Crystal & Symmetry & System & Theory & V/N [Å3/atom] & lab value \\
\hline
tetragonal Sr₄IrAu intermetallic & P4/mmm, No. 123 & - & PET-OMat-S (machine-learned potential) & 34.7 & - \\
Cd2Y6Ga3Si & I4mm & - & HSE12+SOC & 23.6 & - \\
SnGe & P-3m1 & at 2 GPa & HSE06 & 28.0 & - \\
tetragonal Cs₂O₈IBr & I4̄m2, No. 119 & biaxial ε∥ = +0.5%, (001) plane & PBEsol & 21.2 & - \\
NbPd2 & Fmmm & - & HSE06 & 15.8 & - \\
hexagonal scandium gallium copper oxide (ScGaCu₂O₄) & P6̄m2, No. 187 & m/n superlattice, m = 2, n = 2 & PBEsol & 11.8 & - \\
orthorhombic TaCoNiCu intermetallic & Pmmm, No. 47 & - & PET-OMat-S (machine-learned potential) & 12.6 & - \\
trigonal Ba₂SrCd₂ intermetallic & P3̄m1, No. 164 & - & LDA & 34.5 & - \\
tetragonal Ge₁₃C & I4̄m2, No. 119 & biaxial ε∥ = -1%, (001) plane & PBEsol & 20.8 & - \\
orthorhombic La₄O₄TeS & Cmmm, No. 65 & - & PET-OMAD-S (machine-learned potential) & 20.3 & - \\
cubic InPd₂Cu intermetallic & Fm3̄m, No. 225 & - & HISS+SOC & 15.3 & - \\
Ta3Zr2CN4 & P3m1 & - & LDA & 11.1 & - \\
orthorhombic yttrium gallium nitride (Y₄GaN₅) & Immm, No. 71 & - & AM05 & 13.5 & - \\
delta′-dititanium nitride & - & biaxial ε∥ = +2%, (001) plane & HSE06 & 12.7 & unstrained Ti2N (I41/amd): volume = 12.58 Å³/atom (diffraction) \\
monoclinic YLu₂F₃Br₆ & C2/m, No. 12 & -0.5% [001] uniaxial strain & r²SCAN+D3(BJ) & 27.7 & - \\
trigonal BaCaCd₂Ag₂ intermetallic & P3̄m1, No. 164 & - & HSE06 & 29.1 & - \\
trigonal Mg₃Cd₃Se₂Te₄ & P3m1, No. 156 & biaxial ε∥ = +1%, (0001) plane & PBEsol & 31.7 & - \\
orthorhombic BaCaZnBi₂ intermetallic & Cmc2₁, No. 36 & biaxial ε∥ = +1.5%, (001) plane & r2SCAN & 34.1 & - \\
Ta3N2 & R-3c & - & HSE06 & 12.2 & - \\
hexagonal Zr₃Rh₂In₃ intermetallic & P6̄2m, No. 189 & - & PBEsol & 19.5 & - \\
LaYAgZn & F-43m & - & AM05 & 24.2 & - \\
trigonal Mg₂Cd₂SSe₃ & P3m1, No. 156 & - & HSE06 & 26.8 & - \\
triclinic VNIF₃ & P1̄, No. 2 & - & r²SCAN+D3(BJ) & 18.8 & - \\
AuPd2Al4 & Cmmm & - & optB88-vdW & 16.6 & - \\